According to PBEsol, BaSnN2C2S2Cl2 (No. 6) (biaxially strained by -1.6% in the (001) plane) has a lattice constant a of 5.687 Å, a lattice constant b of 4.272 Å, a lattice constant c of 8.879 Å, a density of 3.469 g/cm³, a mean distance to the nearest neighbour of 1.895 Å and a shortest distance from Sn to its first shell of neighbours of 2.555 Å. According to PBE, Li2BiNbO6 (No. 38) (ε_[010] = +3%, uniaxial) has a lattice constant a of 5.877 Å, a lattice constant b of 6.980 Å, a lattice constant c of 7.603 Å, a density of 4.385 g/cm³, a mean distance to the nearest neighbour of 1.934 Å and a shortest distance from Nb to its first shell of neighbours of 1.791 Å. According to PBE, SrMg2FeH8 (No. 164) has a lattice constant a of 4.491 Å, a lattice constant c of 6.577 Å, a density of 2.893 g/cm³ and a mean distance to the nearest neighbour of 1.778 Å. As measured, it has a = 4.517, c = 6.581 Å (powder X-ray diffraction). At the PBE level, NbRu3O8 (No. 65) shows a lattice constant a of 6.684 Å, a lattice constant b of 6.785 Å, a lattice constant c of 5.821 Å, a density of 6.593 g/cm³ and a mean distance to the nearest neighbour of 1.969 Å. According to PBEsol, a sheet of WS2 has a lattice constant a of 3.146 Å, a mean distance to the nearest neighbour of 2.400 Å and a height between the outermost atoms of 3.136 Å. According to PBEsol, stannite Cu2ZnSnSe4 has a lattice constant a of 5.665 Å, a lattice constant c of 11.32 Å, a density of 5.731 g/cm³, a mean distance to the nearest neighbour of 2.420 Å, a shortest distance from Sn to its first shell of neighbours of 2.592 Å and a longest distance from Sn to its first shell of neighbours of 2.592 Å. Experiment gives it a = 5.692 Å (polycrystal, powder X-ray diffraction) and a density of 5.67 g/cm³ (stannite, 298 K). According to rev-vdW-DF2, Mo4SSeTe6 (No. 6) (ε_[010] = -1.5%, uniaxial) has a lattice constant a of 5.997 Å, a lattice constant b of 3.405 Å, a lattice constant c of 13.91 Å, a density of 7.370 g/cm³, a mean distance to the nearest neighbour of 2.603 Å and a shortest distance from S to its first shell of neighbours of 2.419 Å. At the PBE+U level, RbLiFeO2 (No. 12) shows a lattice constant a of 12.02 Å, a lattice constant b of 3.353 Å, a lattice constant c of 8.382 Å and a β of the conventional cell of 112.1 °. According to PBEsol, Y2Zn17 (No. 166) (ε_[0001] = +1.2%, uniaxial) has a lattice constant a of 8.792 Å, a lattice constant c of 13.04 Å, a density of 7.361 g/cm³, a mean distance to the nearest neighbour of 2.592 Å, a shortest distance from Y to its first shell of neighbours of 3.070 Å and a longest distance from Y to its first shell of neighbours of 3.401 Å. In experiments on unstrained Y2Zn17 (R-3m), a = 8.972, c = 13.141 Å (diffraction). At the PBE level, hcp Ag (ε_[0001] = -0.5%, uniaxial) shows a lattice constant a of 2.941 Å, a lattice constant c of 4.759 Å, a density of 10.05 g/cm³, a mean distance to the nearest neighbour of 2.923 Å, a shortest distance from Ag to its first shell of neighbours of 2.923 Å and a longest distance from Ag to its first shell of neighbours of 2.941 Å. In experiments on unstrained Ag (Fm-3m), the density is 10.5 g/cm³ (pure). In experiments on unstrained Ag (P63/mmc), a = 2.93, c = 4.79 Å (diffraction). At the PBE+U level, Cs2RbMn2F9 (No. 194) shows a lattice constant a of 6.303 Å and a lattice constant c of 15.59 Å. According to r2SCAN+rVV10, CdSnS2 (P-6m2) has a lattice constant a of 4.092 Å, a lattice constant c of 17.03 Å, a density of 3.971 g/cm³ and a mean distance to the nearest neighbour of 2.540 Å.